K2OsBr6 in Fm-3m, #225
functional: MACE-MPA-0 (machine-learned potential)
volume: 33.7 Å³ per atom
experimental value: volume = 30.35 Å³/atom (diffraction)

Rb2K2SnBi2 in R-3m, #166
functional: r2SCAN
volume: 50.7 Å³ per atom

Ti3VSiC2 in Cmcm, #63
functional: PBEsol
volume: 11.9 Å³ per atom

Y9Al3SO2 in P-3m1, #164, +0.75% axial strain in the [0001] direction
functional: PBEsol
volume: 22.2 Å³ per atom

SrCuMnGe2 in F222, #22, F222 ordered phase
functional: r2SCAN
remark: not the ground state; doubtful
volume: 19.5 Å³ per atom

Ca3InNSb2 in Immm, #71
functional: MS1
volume: 25.4 Å³ per atom

ordered Mg0.25Cd0.5Zn0.25Te in R3m, #160, R3m ordering, 30% unlike pairs
functional: PET-OMat-S (machine-learned potential)
volume: 34.2 Å³ per atom

Ca2ZnSn in Fm-3m, #225
functional: AM05
volume: 25.8 Å³ per atom